Computed values

When hexagonal Ba2MgCl6 [P-62m, no. 189] is calculated with PBE0-1/3+SOC, the volume is 25 Å^3/atom.

We ran PET-MAD-S 1.6 (machine-learned potential) on hexagonal Mo6RuAlC4 [P-6m2, no. 187] and found that its volume is 12 Å^3/atom.

We ran GFN1-xTB (tight binding) on AlB3N4 [P-4m2] (+3% uniaxial strain along [110]) and found that its volume is 7 Å^3/atom.

When cubic V6RhSi [Pm-3, no. 200] is calculated with PET-OMat-S (machine-learned potential), the volume is 13 Å^3/atom.

When orthorhombic AgZn2Al [Pmmn, no. 59] is calculated with PBEsol, the volume is 15 Å^3/atom.

When tetragonal Mg2GeO4 [I-42m, no. 121] is calculated with AM05, the volume is 14 Å^3/atom. When Mg2GeO4 (Fd-3m) is measured, the volume is 10.01 Å³/atom (diffraction).

We ran LDA on trigonal Ti3VC2Ge2 [P3m1, no. 156] and found that its volume is 12 Å^3/atom.

When tetragonal Ti2ZnAl [I4/mmm, no. 139] is calculated with MACE-MPA-0 (machine-learned potential), the volume is 16 Å^3/atom.

When orthorhombic Ag5Al3 [Cmmm, no. 65] is calculated with PBEsol, the volume is 16 Å^3/atom.

When monoclinic SnZnS2 [C2, no. 5] is calculated with TM, the volume is 22 Å^3/atom.

We ran PBEsol on tetragonal CaHfPt2Sn [I-4m2, no. 119] and found that its volume is 22 Å^3/atom.

We ran rVV10 on trigonal Pt2SSe2Te [P3m1, no. 156] and found that its volume is 23 Å^3/atom.